Simulation summary

According to LDA, TiMg2GeO6 (space group No. 146) has a formation energy of -2.88 eV per atom.
According to r2SCAN, CrLiS2 (space group No. 12) (-0.5% uniaxial strain parallel to [001]) has a largest spin moment on one atom of 2.869 μB. Experiment gives unstrained CrLiS2 (phase not stated) an ordered moment of 2.26 μB (for Cr, 4.2 K).
According to PBEsol, SrCaTiSnO6 (space group Pmmm) (at 5 GPa) has a lattice constant a of 3.929 Å, a lattice constant b of 5.531 Å, a lattice constant c of 5.547 Å, a density of 5.376 g/cm³, a mean distance to the nearest neighbour of 2.099 Å and a shortest distance from Sr to its first shell of neighbours of 2.766 Å.
According to PBE, AlGa2InAs4 (space group No. 6) has a volume of 25.1 Å³ per atom.
According to r2SCAN, Hf2NbNiSi4 (space group Pm) has a density of 8.199 g/cm³, a mean distance to the nearest neighbour of 2.448 Å, a lattice constant a of 4.985 Å, a lattice constant b of 3.727 Å, a lattice constant c of 6.854 Å and a β of the conventional cell of 98.99 °.
At the PBEsol level, K2NiF4-type MoSr2O4 (-2.4% uniaxial strain parallel to [100]) shows a density of states within about 0.2 eV of the Fermi level of 0.311 states/eV per atom, an energy relative to the unstrained cell of 8.173 meV/atom and a uniaxial stress, positive in tension of -7.995 GPa.
At the SevenNet-l3i5 (machine-learned potential) level, ordered Sn0.5Si0.5O2 (space group No. 5) shows a volume of 18.5 Å³ per atom.
At the GFN1-xTB (tight binding) level, ordered Sn0.125Si0.875C (space group No. 8) (biaxially strained by -0.5% in the (001) plane) shows a theoretical smallest direct gap of 2.007 eV.
According to PBE, SrIBr (space group No. 129) (pressure: 1 GPa) has a change in volume of -3.687 %.
According to BKS (force field), SiO2 (space group No. 198) has a volume of 14.1 Å³ per atom. Experimentally, SiO2 (P213) has a volume of 15.29 Å³/atom (diffraction).
According to PBEsol, RbCsO (space group No. 216) (-1.5% biaxial strain in (001), no Poisson relaxation) has an energy relative to the unstrained cell of 3.196 meV/atom and a mean in-plane stress, positive in tension of -1.179 GPa.
According to SevenNet-l3i5 (machine-learned potential), Pt3Co3Fe2 (space group No. 115) has a volume of 12.9 Å³ per atom.
According to r2SCAN, GaB3N2P2 (space group No. 25) has a theoretical band gap of 0.81 eV.
According to PBE, ordered Mg0.5Zn0.5O (space group No. 166) (remark: doubtful: it includes the strain energy of another functional's geometry) has an energy relative to the Cm structure of 38.72 meV/atom.
According to r2SCAN, OsGe (space group No. 198) has a formation energy of 0.12 eV per atom.
According to PBEsol, ordered Ga0.75Al0.25As (space group No. 38) has a lattice constant a of 4.027 Å, a lattice constant b of 8.047 Å, a lattice constant c of 11.36 Å, a density of 4.834 g/cm³, a mean distance to the nearest neighbour of 2.461 Å and a shortest distance from As to its first shell of neighbours of 2.457 Å.